Computed values

Within LDA, EuGe2-type BaSi₂ is found to have a volume of 23.9 Å³/atom. In the lab, it shows a volume of 25.20 Å³/atom (diffraction).
Within PET-OMat-S (machine-learned potential), AlBN₂ (Pmn2₁) (at a pressure of 16 GPa) is found to have a volume of 7.7 Å³/atom.
CrIr₃ (Pm3̄m) (under uniaxial strain of +1% in the [111] direction) was studied in MACE-MPA-0 (machine-learned potential), where its volume equals 14.1 Å³/atom.
Within HSE, Ga₂At₃ (I4₁/amd) is found to have a volume of 37.7 Å³/atom.
Within GFN1-xTB (tight binding), Sn3Si7 (I-4m2) is found to have a volume of 24.9 Å³/atom.
Within GGA-PBEsol, InAl₂P₃ (P3m1) (+0.5% isotropic strain within the (0001) plane) is found to have a volume of 22.1 Å³/atom.
Within AM05, CuIn4Sb4S (R3m) is found to have a volume of 31.4 Å³/atom.
Al₃P₂As (P3m1) (+1.5% isotropic strain within the (0001) plane) was studied in GFN1-xTB (tight binding), where its volume equals 21.9 Å³/atom.
Within LDA, Mg₃Sc₂Os (P4/mmm) is found to have a volume of 20.0 Å³/atom.
VNbMoP₃ (R3) was studied in LDA, where its volume equals 14.1 Å³/atom.
Within HSE03+SOC, Pt₂AgGa (I4/mmm) is found to have a volume of 15.4 Å³/atom.
Within GGA-PBEsol, tetragonal BaPbO₃ (I4/mcm) is found to have a volume of 15.6 Å³/atom. As measured, BaPbO3 (C2/m) has a volume of 15.47 Å³/atom (diffraction).
MgPb₂I₆ (C2/m) (under uniaxial strain of -3% in the [010] direction) was studied in r2SCAN+D3(BJ), where its volume equals 40.1 Å³/atom.
Within MACE-MPA-0 (machine-learned potential), TaGe (Fdd2) is found to have a volume of 17.5 Å³/atom.
Within HSE, Cu2TiAs2 (P-3m1) is found to have a volume of 16.0 Å³/atom.
Within M06-SX, SrGe₂Te₃ (P3̄m1) is found to have a volume of 30.3 Å³/atom.